{"compound": "trigonal ZnO", "space_group": "P3m1", "method": "DFT (r2SCAN)", "E_above_hull [meV atom⁻¹]": 0.0, "energy of cohesion [eV/atom]": 3.79, "ρ_calc [g cm⁻³]": 5.72, "measured": "ZnO (hexagonal, P63mc): cohesive energy 724 kJ/mol (atomization energy at 0 K); ZnO (wurtzite, P63mc): density 5.67 g/cm³ (300 K)"}
{"compound": "LaRh5", "space_group": "Imma", "method": "DFT (r2SCAN)", "450 nm reflectance [%]": 63, "550 nm reflectance [%]": 69, "633 nm reflectance [%]": 68, "650 nm reflectance [%]": 68}
{"compound": "tetragonal Ca2SnSbN", "space_group": "P4/mmm", "system": "119Sn Mössbauer resonance", "method": "DFT (r2SCAN)", "δ(Sn) relative to CaSnO3 or SnO2 [mm/s]": 2.60, "Mössbauer quadrupole splitting of tin [mm/s]": 0.44, "principal EFG component Vzz at the Sn site [×10²¹ V/m²]": -5.29, "asymmetry parameter of the electric field gradient at Sn": 0.00}
{"compound": "monoclinic CsSrHgI5", "space_group": "C2/c", "method": "r2SCAN+rVV10", "formation energy from the elements [eV/atom]": -1.3}
{"compound": "orthorhombic Sr2Pb2CuFeO6", "space_group": "Pnc2", "method": "DFT (r2SCAN)", "mean local plus induced spin moment per Fe atom [Bohr magnetons]": 4.74}
{"compound": "Hf5Fe4Co", "space_group": "P4/mmm", "method": "DFT (r2SCAN)", "Fe-projected spin moment magnitude from a calculation with spin-orbit coupling [Bohr magnetons]": 1.03, "Co-projected spin moment magnitude from a calculation with spin-orbit coupling [Bohr magnetons]": 1.33}
{"compound": "trigonal RaGaSiH", "space_group": "P3m1", "method": "DFT (r2SCAN)", "principal EFG component Vzz at the Si site [×10²¹ V/m²]": -3.97, "asymmetry parameter of the electric field gradient at Si": 0.00, "principal EFG component Vzz at the H site [×10²¹ V/m²]": 0.44, "asymmetry parameter of the electric field gradient at H": 0.00, "abs(CQ) for H [MHz]": 0.030, "highest-frequency H NQR line [MHz]": 0.023}
{"compound": "monoclinic K3Ca2RuO6", "space_group": "C2/m", "method": "DFT (r2SCAN)", "me* along a [m_e]": 3.9}
{"compound": "tetragonal Zr4N3", "space_group": "I4/mmm", "method": "DFT (r2SCAN)", "zirconium 4d density of states at the Fermi energy per eV per zirconium atom": 0.70, "nitrogen 2p density of states at the Fermi energy per eV per nitrogen atom": 0.11}
{"compound": "monoclinic Cs2CeI4Br2", "space_group": "C2/m", "method": "r2SCAN+rVV10", "energy offset between the first and second valence bands [eV]": 0.19}
{"compound": "monoclinic LiGdP4O12", "space_group": "C2/c", "method": "DFT (r2SCAN)", "mean atoms-in-molecules (AIM) charge on Li [e]": 0.91, "mean atoms-in-molecules (AIM) charge on Gd [e]": 2.36, "mean atoms-in-molecules (AIM) charge on P [e]": 3.89, "mean atoms-in-molecules (AIM) charge on O [e]": -1.57}
{"compound": "orthorhombic La3PtO7", "space_group": "Cmcm", "method": "DFT (r2SCAN)", "computed band gap with SOC [eV]": 0.00}
{"compound": "hexagonal TiAl3", "space_group": "P6_3/mmc", "method": "DFT (r2SCAN)", "formation energy from the elements [eV/atom]": -0.3, "measured": "TiAl3 (I4/mmm): formation enthalpy -147.7 kJ/mol, or -0.3827 eV/atom (298 K, direct reaction calorimetry)"}
{"compound": "orthorhombic Pt2Sb", "space_group": "Cmc2_1", "method": "DFT (r2SCAN)", "elastic shear modulus [GPa]": 49.0, "elastic modulus [GPa]": 134, "Poisson coefficient": 0.37, "ρ_calc [g cm⁻³]": 15.4, "inverse volume compressibility [GPa]": 168, "universal anisotropy factor AU": 1.7}
{"compound": "Co2IrPd", "space_group": "R-3m", "method": "DFT (r2SCAN)", "closest Co–Ir contact distance [Å]": 2.61, "closest Co–Pd contact distance [Å]": 2.64}
{"compound": "tetragonal SrAu2GaAl", "space_group": "P4/nmm", "method": "DFT (r2SCAN)", "volume [Å³/atom]": 21}